formula; symmetry; system; method; remark; E_form [eV atom⁻¹]; experimental value
Ba5Bi2OS; P4/mmm; -; SevenNet-0+D3(BJ) (machine-learned potential); -; -1.61; -
Co6PdPtZr8; P2/m; -; DFT (r2SCAN); -; -0.43; -
L10 AuFe; -; -; mBEEF; -; -0.04; -
HgZnO2; I41/amd; -; SevenNet-l3i5 (machine-learned potential); -; -0.67; -
ordered Sr0.5Ca0.5O; P-3m1; -; DFT-LDA; doubtful: it includes the strain energy of another functional's geometry; -3.10; -
AlBiGaN; P3m1; -; RPA@r2SCAN; -; -0.11; -
CeFe2In3; P6/mmm; -; DFT (PBEsol); doubtful; 0.08; -
AsBaP2; P-1; -; DFT-LDA; doubtful: it includes the strain energy of another functional's geometry; -0.67; -
AgCl6Mo; R-3; -; DFT (r2SCAN); -; -0.94; -
AlGd2GeNi8; Immm; -; DFT (r2SCAN); -; -0.46; -
Ge2HfNi4Si2Zr2; Immm; -; DFT (PBEsol); -; -0.88; -
indium(III) antimonide; P-6m2; -; AM05; -; 0.08; InSb (F-43m): formation enthalpy = -30.5 kJ/mol
θ-dinickel silicide; P63/mmc; -; PET-OMat-S (machine-learned potential); -; -0.50; Ni2Si (anti-PbCl2 type, low-temperature form, Pnma): formation enthalpy = -132 kJ/mol (298 K)
Cr5TiTl2; P-4m2; -; hybrid DFT (HSE06); doubtful: it includes the strain energy of another functional's geometry; 1.25; -
3R-niobium disulphide; -; -; optPBE-vdW; -; -1.21; NbS2 (phase not stated): formation enthalpy = -356 kJ/mol (298.15 K)
AgIn3P2Te2; P-4m2; -; N12; -; -0.17; -
TaV5; P-62m; -; PET-OMAD-S (machine-learned potential); -; 0.29; -
Pd4Ag3Al; I4/mmm; -; DFT (PBEsol); -; -0.32; -
L12 Pt3Ti; -; -; hybrid DFT (HSE06); doubtful: it includes the strain energy of another functional's geometry; -1.01; -
Ge6Ni6Ti; P6/mmm; -; hybrid DFT (HSE06); doubtful: it includes the strain energy of another functional's geometry; -0.38; -
As2B2NSb; Imm2; -; DFT (r2SCAN); -; 0.18; -
Ba4BiO6; R-3c; -; hybrid DFT (HSE06); -; -2.15; -
Al2CoPd6; Fmmm; -; DFT-LDA; "not the ground state; doubtful: it includes the strain energy of another functional's geometry"; -0.49; -
Zr2WTi2C5; R3m; R3m order with 12% unlike pairs; PET-MAD-S 1.6 (machine-learned potential); -; -0.81; -